Computed values

Within mTASK, mercury(II) molybdate (C2/c) (under uniaxial strain of +2.4% in the [100] direction, other dimensions fixed) is found to have a computed bandgap of 2.97 eV.
Within DFT-HSE06, B20 iron monosilicide (biaxially strained by +3% in the (001) plane, cell otherwise fixed) is found to have a computed bandgap of 1.42 eV. Measurements on unstrained FeSi (B20 cubic chiral, P213) find a band gap of 0.06 eV (single crystal, electrical resistivity).
VWIrCu (Pmmm) was studied in DFT (LDA), where its computed bandgap equals 0.00 eV.
Within AM05, Y2NS (R3m) is found to have a computed bandgap of 0.00 eV.
Within N12-SX, BaMg3 (P63/mmc) (on the lattice of CaMg3) is found to have a computed bandgap of 0.00 eV.
Within DFT-HSE06, Ag<sub>2</sub>Sc<sub>2</sub>SSe<sub>3</sub> (C2) is found to have a computed bandgap of 2.62 eV.
HfSiCSn (P3m1) (in the GeSiCSn lattice) was studied in HISS, where its computed bandgap equals 0.00 eV.
Within DFT-r2SCAN, BaSrAg<sub>2</sub>P<sub>2</sub> (P-3m1) (-1.2% (0001) biaxial strain) is found to have a computed bandgap of 0.22 eV.
Within DFT-PBEsol, La2S2Te (Immm) is found to have a computed bandgap of 1.93 eV.
AuSnAs (R3m) was studied in DFT-HSE06, where its computed bandgap equals 1.30 eV.
Within DFT-HSE06, YScIn<sub>2</sub>N<sub>4</sub> (P2/m) (+1.2% (001) biaxial strain) is found to have a computed bandgap of 2.66 eV.
Mo2Ta2C3 (C2/m) was studied in DFT-r2SCAN, where its computed bandgap equals 0.00 eV.
Within revTPSS, BiAsTe<sub>2</sub>S (P2/m) (in the BiSbTe<sub>2</sub>S lattice) is found to have a computed bandgap of 0.25 eV.
Within PBE0-1/3, Al<sub>4</sub>P<sub>2</sub>AsSb (Pmm2) (2 GPa) is found to have a computed bandgap of 2.15 eV.
Within r2SCAN+D3(BJ), Sb6S3Se2Te4 (Cm) (at 3 GPa) is found to have a computed bandgap of 0.19 eV.
Ta<sub>2</sub>V<sub>3</sub>W (R-3m) was studied in DFT-HSE06, where its computed bandgap equals 0.00 eV.